Simulation summary

## D022 VAl3 (I4/mmm)
r²SCAN results
remark: doubtful
DOS within ~0.2 eV of E_F: 0.157 states/eV per atom

## cubic AuNi2Si (Fm-3m, no. 225)
SevenNet-0 (machine-learned potential) results
E_form: -0.14 eV atom⁻¹

## rhombohedral InAlN2 (R3m, no. 160), +1.6% biaxial strain parallel to (0001), zero out-of-plane strain
r²SCAN results
hole conductivity effective mass (directional harmonic mean): 0.396 m_e
strain energy: 7.627 meV per atom
avg. in-plane stress (+ = tension): 5.939 GPa

## orthorhombic indium(I) iodide (Cmcm, no. 63), 2 GPa
PBEsol results
distance from I to its farthest first-shell neighbor: 3.310 angstrom
ΔV/V: -7.349 %

## tetragonal Sn2GeSi (P-4m2, no. 115), under uniaxial strain of +1% in the [001] direction
GFN1-xTB (tight binding) results
strain energy: 0.373 meV per atom
uniaxial normal stress (compression negative): 0.406 GPa

## Nb3Sb (Pm-3n)
WC results
volume per atom: 18.0 A^3/atom
measured: volume = 18.24 Å³/atom (diffraction)

## trigonal SrMg2Sb2 (P-3m1, no. 164)
PBEsol results
elastic stiffness constant C33: 67.55 GPa
elastic stiffness constant C44: 29.60 GPa
ν_H: 0.229
polycrystalline P-wave velocity: 4.253 km s⁻¹
S-wave velocity of the polycrystalline material: 2.521 km s⁻¹
Debye temperature from elastic wave velocities: 268.4 K

## rhombohedral potassium lanthanum sulfide (R-3m, no. 166)
PET-OMat-S (machine-learned potential) results
average κ_L at room temperature: 3.053 W/(m K)
in-plane (⊥ c) lattice thermal conductivity at room temperature: 3.775 W/(m K)
κ_L,c(300 K): 1.610 W/(m K)
isotopically pure lattice thermal conductivity κ_pure at room temperature, averaged over x, y and z: 3.066 W/(m K)